First-principles data

Crystal & Space group & Case & Method & Remark & Result & expt. \\
\hline
Cl6 Na2 Pb1 Sr1 & R3 & - & r2SCAN & - & density ρ 3.217 g cm⁻³; average distance from each atom to its closest neighbor 2.787 Å; lattice constant a 7.203 Å; lattice constant c 19.08 Å; mean distance d_avg of the 4 nearest atoms from the Cl site 2.860 Å & - \\
Br4 Cs4 Fr1 H1 & I4/m & uniaxially strained by +1.5% along [100] & r2SCAN & - & E_strained − E_unstrained 0.506 meV atom⁻¹; σ_uniaxial (tensile > 0) 0.234 GPa & - \\
Mg2Zn2S3Te & R3m & -0.75% biaxial strain in the (0001) plane & HSE06 & - & calculated minimum direct band gap 1.201 eV; E_strained − E_unstrained 0.923 meV atom⁻¹; average in-plane stress (tensile positive) -0.844 GPa & - \\
NbWS4 & Amm2 & - & MACE-MPA-0 (machine-learned potential) & doubtful: it includes the strain energy of another functional's geometry & E_f -0.9 eV/atom & - \\
Sr2Au2ZnSi5 & Amm2 & +0.5% uniaxial strain along [100] & r2SCAN & - & mean atomic volume 20 Å³ per atom & - \\
Cd1 S1 Se3 Te2 Zn5 & Cm & - & rev-vdW-DF2 & - & E_f -0.6 eV/atom & - \\
Co1 F1 K2 O2 & P-3m1 & - & PBEsol & - & stiffness matrix element C33 203.7 GPa; stiffness matrix element C44 56.75 GPa; Hill-averaged Poisson ratio 0.258; polycrystalline longitudinal sound velocity 6.554 km/s; S-wave velocity of the polycrystalline material 3.744 km/s; elastic-constant Debye temperature T_D 535.2 K & - \\
Ba1 Si3 Zn4 & P4/mmm & - & PBEsol & - & D(E) averaged from about 0.2 eV below to about 0.2 eV above E_F 0.227 states/eV per atom; G_VRH 45.11 GPa; E_Hill 112.8 GPa; stiffness matrix element C11 123.9 GPa; stiffness matrix element C12 47.83 GPa; stiffness matrix element C13 49.61 GPa & - \\
Mg2Pb3S3Se2 & R-3m & - & BLYP & - & mean atomic volume 26 Å³ per atom & - \\
ordered GeAs0.5P0.5 & I41md & - & r2SCAN & - & D(E) averaged from about 0.4 eV below to about 0.4 eV above E_F 0.220 states/eV per atom; maximum zone-centre phonon frequency ω_max of the modelled cell 322.8 cm^-1; enthalpy of mixing ΔH_mix from the I4mm end members GeP and GeAs 14.31 meV atom⁻¹ & - \\
Cd1 F6 He2 Sn1 & Fm-3m & - & EV93 & doubtful & hole effective mass (harmonic mean over directions) 1.053 mₑ & - \\
Co1 Ga1 Re2 & F-43m & - & PBEsol+DMFT & - & largest screened d-shell local moment in the paramagnetic phase 0.936 Bohr magnetons; maximum instantaneous local moment of a d shell 1.608 Bohr magnetons; quasiparticle mass renormalization 2.339 & - \\
Ge1 Se6 Sn2 & R-3 & - & vdW-DF2 & without LO-TO splitting & highest-frequency Γ mode without LO–TO splitting 212 cm^-1 & - \\
Ag1 B1 O4 Pb1 & I-4 & - & MS-PBEl & - & D(E) averaged from about 0.2 eV below to about 0.2 eV above E_F 0.286 states/eV per atom & - \\
Br2 S2 Zr1 & C2/m & (001) biaxial strain, ε = -1% & BEEF-vdW & - & E_strained − E_unstrained 1.409 meV atom⁻¹; average in-plane stress (tensile positive) -0.732 GPa & - \\
B1 C1 V2 & Amm2 & - & MACE-MPA-0 (machine-learned potential) & - & E_f -0.5 eV/atom & - \\
Ta2GaC MAX phase & P63/mmc & +1.2% uniaxial strain along [1-100] & MACE-MPA-0 (machine-learned potential) & without LO-TO splitting & highest-frequency Γ mode without LO–TO splitting 551 cm^-1 & - \\
Ba2 S1 Se2 & P-1 & - & AFQMC & - & cohesive energy 4.184 eV/atom & - \\
ordered Sc0.75In0.25N & P-43m & - & SevenNet-0 (machine-learned potential) & - & mean atomic volume 15 Å³ per atom & - \\
Nb2O5 & Fdd2 & - & sX-LDA & - & calculated energy band gap 5.3 eV & Nb2O5 (amorphous): band gap = 3.4 eV \\
stannite Cu2ZnSiSe4 & - & - & HSE06 & - & calculated energy band gap 1.6 eV & Cu2ZnSiSe4 (Pmn21): band gap = 2.35 eV (roughly, a direct gap, at room temperature, by electrolyte electroreflectance, on a single crystal) \\
Ge5S4Se & I4/mmm & - & PBEsol & without LO-TO splitting & highest-frequency Γ mode without LO–TO splitting 244 cm^-1 & - \\
InAl3Sb3As & R3m & - & SCAN+rVV10 & - & mean atomic volume 29 Å³ per atom & - \\
Ge1 Si2 Sn3 & Imm2 & -1.5% (001) biaxial strain, out-of-plane dimension fixed & HSE06 & - & lowest zone-centre optic mode frequency (negative when imaginary) 63.31 cm^-1 & - \\